DFT results

According to DFT (r2SCAN), TiTaSi4 in C2/m has a mean density of states in a window of roughly ±0.4 eV centred on E_F of 0.382 states/eV per atom.
At the HSE06@PBE level, a 2D sheet of 2H-WSSe (3 layers) shows a calculated E_g of 0.87 eV. Experimentally, WSSe (P3m1) has an optical gap of 1.84 eV (film, 1 layer, photoluminescence band centre).
According to DFT (LDA), a neutral missing Ge atom (v(Ge)) (next to 1 Ge and 3 Si) in Sn2SiGe3 in P3m1 (24-atom cell) has a mean density of states in a window of roughly ±0.4 eV centred on E_F of 0.262 states/eV per atom.
At the r2SCAN+rVV10 level, a 2D sheet of WTeSe in Pm (3 layers) (remark: doubtful) shows a work function φ of 4.79 eV.
At the rev-vdW-DF2 level, a neutral missing Se atom (v(Se)) (next to 3 Cr) in MoCrS2Se2 in P3m1 (24-atom cell) (remark: doubtful) shows an average outward breathing displacement of the defect's nearest neighbours of 0.172 Å and a displacement d_max of the most displaced host atom of 0.288 Å.
At the HSE06@PBE level, ordered Ge2.5Si0.5N4 in I-4 shows a calculated largest gap near E_F of 3.276 eV and a calculated HOMO-LUMO energy gap ΔE_HL of 3.276 eV.
At the DFT (PBE) level, a (11-20)-oriented surface of CuPt-ordered In0.5Ga0.5Sb (6.6 Å film) shows a calculated E_g of 0.00 eV. Measurements on bulk In0.5Ga0.5Sb (alloy, F-43m) find a band gap of 0.43 eV.
According to DFT (PBEsol), neutral He in an interstitial position (He(i)) in Rh3Si2 in P-3m1 (under -1% of biaxial strain in the (0001) plane, 30-atom cell) has a displacement d_max of the most displaced host atom of 0.040 Å.
According to DFT (r2SCAN), Sc2InAlO6 in R3 has a length of lattice vector a of 5.258 Å and a c of 13.87 Å.
At the DFT (PBEsol) level, a (110)-oriented surface of vacancy-ordered double perovskite Cs2SnCl6 (7.3 Å film) shows an E_vac − E_CBM of 4.26 eV.
At the DFT (PBE) level, a (110)-oriented surface of NiCuAl2 in P4/mmm (4.1 Å film) shows a work function φ of 4.68 eV.
According to DFT (LDA), a 2D sheet of Zn2PI in R3m (2 layers) (remark: doubtful) has a valence band maximum below the vacuum level of 4.67 eV.
At the DFT (PBEsol) level, a (100)-oriented surface of In2Ga3PAs4 in I-4m2 (4.1 Å film) shows a calculated lowest direct band-gap energy E_dir of 1.207 eV.
At the r2SCAN+rVV10 level, a (100)-oriented surface of Nb2Mo3 in C2/m (6.5 Å film) (remark: doubtful: it includes the strain energy of another functional's geometry) shows a surface energy σ of 3.54 J/m2.
According to DFT (PBE), MgZnSiO4 in C2/m has a V/N of 10.9 A^3/atom.
According to DFT (PBE), a (11-20)-oriented surface of h-MgO (3.5 Å film) has an average distance from each atom to its closest neighbor of 1.970 Å, a slab thickness between the outermost nuclei of 1.771 Å and a separation of the closest pair of atoms of 1.970 Å.
According to DFT (PBE), Si2GeN4 in P2_1/m has a length of lattice vector a of 7.793 Å, a b of 2.985 Å, a c of 7.824 Å and a lattice parameter β (conventional cell) of 119.7 °.
At the DFT (PBE) level, a (10-10)-oriented surface of Li3Bi in P6_3/mmc (8.3 Å film) shows an E_vac − E_CBM of 3.52 eV.
At the PET-OMAD-S+D3(BJ) (machine-learned potential) level, a sheet of W2S3Se in Cm (2 layers) shows a cleavage energy E_cl of 0.95 J/m2.
According to MACE-MPA-0 (machine-learned potential), a (11-20)-oriented surface of ZnSiN2 in P3m1 (9.1 Å film) has a surface energy σ of 0.95 J/m2.
At the PET-MAD-S 1.6 (machine-learned potential) level, SnSeS in Imma shows a V/N of 25.3 A^3/atom.
According to DFT (PBEsol), Pb3SSe2 in Immm has a length of lattice vector a of 4.262 Å, a b of 6.039 Å, a c of 12.80 Å, a density ρ of 8.186 g/cm³, an average distance from each atom to its closest neighbor of 2.989 Å and a separation of the closest pair of atoms of 2.957 Å.
At the DFT (PBEsol) level, neutral antisite Sb on the Bi sublattice (Sb(Bi)) (site 2 of 3) in a sheet of Bi3SbTe6 (20-atom cell, from the pure elements) (remark: doubtful: it includes the strain energy of another functional's geometry) shows an E_f of 0.31 eV.
According to DFT (PBEsol), the (110) surface of Hf2Au in I4/mmm (11.3 Å film) has a mean density of states in a window of roughly ±0.2 eV centred on E_F of 1.097 states/eV per atom.